DFT results

CaNaSi4 (I-4m2)
functional: r2SCAN
ΔHf: -0.13 eV atom⁻¹

NaRhF6 (R-3)
functional: HSE06
calculated smallest direct gap: 2.04 eV

SnInI2Cl (Cm)
functional: HSEsol
ΔHf: -0.61 eV atom⁻¹

Be2(PO4)F (P21)
functional: HSE06
calculated smallest direct gap: 8.64 eV

FeNaP (P4/nmm), ISPIN = 1
functional: r2SCAN
modulus of rigidity: 45 GPa
elastic modulus (E): 108 GPa

MnVF6 (R-3)
functional: PBE
largest atomic magnetic moment: 4.05 Bohr magnetons
energy gain of the FM state over the most stable alternative spin configuration: -19.3 meV per magnetic atom

Fe2CsSe3 (Cmcm)
functional: r2SCAN+rVV10
magnetic moment: 0.00 μB per atom

Ta6Ni2C3S6 (P-3m1)
functional: r2SCAN+rVV10
ΔHf: -0.88 eV atom⁻¹

BiTeF (P6_3mc)
functional: r2SCAN+D4
theoretical density: 7.24 g/cm3
decomposition energy ΔEd (compound minus competing phases): 110 meV/atom

SrNaSb (Pnma)
functional: r2SCAN
magnetic moment: 0.00 μB per atom

CuAgRb2F6 (P4/mbm)
functional: r2SCAN
calculated E_gap: 0.00 eV

bismuth orthoborate (R32)
functional: r2SCAN+rVV10
volume: 13.0 Å^3/atom
expt.: BiBO3 (P21/c): volume = 13.07 Å³/atom (diffraction)